crystal	space group	case	experimental value	functional	remark	result
tetragonal In$_2$WO$_6$	P4$_2$/mnm, No. 136	(001) biaxial strain, ε = -2%	-	HSE06+D3(BJ)-ATM	-	theoretical bandgap 2.92 eV
cubic Ta$_4$AlTe$_4$Se$_4$	F$\bar{4}$3m, No. 216	-	-	DFT-LDA	doubtful: it includes the strain energy of another functional's geometry	formation enthalpy -0.54 eV per atom
Ga2BAs3	P3m1	+2.4% biaxial strain in the (10-10) plane	-	GGA-PBE	-	strain energy 11.22 meV/atom; half-trace of the in-plane stress tensor (compression negative) 3.619 GPa
trigonal Mo$_2$S$_3$Se	P3m1, No. 156	-1% uniaxial strain parallel to [0001]	Mo2S3Se (alloy, P63/mmc): optical gap 1.79 eV (1 layer, photoluminescence)	PBE0@PBE	-	theoretical bandgap 1.75 eV
MgSc6HfO12	C2	-1% biaxial strain in the (001) plane	-	PW91	-	direction-averaged hole mass m$_h$ (harmonic mean) 2.829 m_e
Heusler MnCo$_2$Si	-	-	band gap 0 eV (full-Heusler, metallic, no gap)	SCAN	-	theoretical bandgap 0.00 eV
SnSi3	C2	-	-	GGA-PBE	-	formation enthalpy 0.25 eV per atom
cubic ZrO2	Fm-3m	-	ZrO2 (monoclinic, P21/c): formation enthalpy -1100 kJ/mol (298 K)	SevenNet-0+D3(BJ) (machine-learned potential)	-	formation enthalpy -3.39 eV per atom
hexagonal MoReS$_4$	P$\bar{6}$m2, No. 187	-	-	GGA-PBE	-	density of electronic states g(E) within roughly 0.2 eV on either side of the Fermi level 0.502 states/eV per atom; electron spin polarization in an energy window around E$_F$ 31.65 %; largest atomic spin magnetic moment 0.539 Bohr magnetons
monoclinic In$_4$AlPAs$_4$	Cm, No. 8	-	-	GGA-PBEsol	doubtful: the gap is so narrow that the bands may be crossed or inverted	theoretical bandgap 0.14 eV
orthorhombic BaSrCuO$_3$	Imm2, No. 44	(001) biaxial strain, ε = -2.25%	-	DFT-LDA	-	density of electronic states g(E) within roughly 0.2 eV on either side of the Fermi level 0.121 states/eV per atom
W$_2$SSe$_3$	-	isolated sheet	-	HSE	-	theoretical minimum vertical band gap 2.036 eV
Mn3Co4CdO12	Im-3	-	-	PBE+U	-	magnetic moment 0.95 μB per atom
monoclinic WReS$_2$Se$_2$	Pm, No. 6	(001) biaxial strain, ε = +4.5%	-	DFT-LDA	-	average volume per atom 19.0 Å³/atom
cubic SiPb	F$\bar{4}$3m, No. 216	-	-	GGA-PBE	doubtful: it includes the strain energy of another functional's geometry	relative energy E$_{rel}$ (reference: I$\bar{4}$m2 structure) -115.7 meV/atom
trigonal In$_3$NPAs	P3m1, No. 156	(0001) biaxial strain, ε = +1.5%	-	GGA-PBE	-	strain along the (0001) plane normal -0.940 %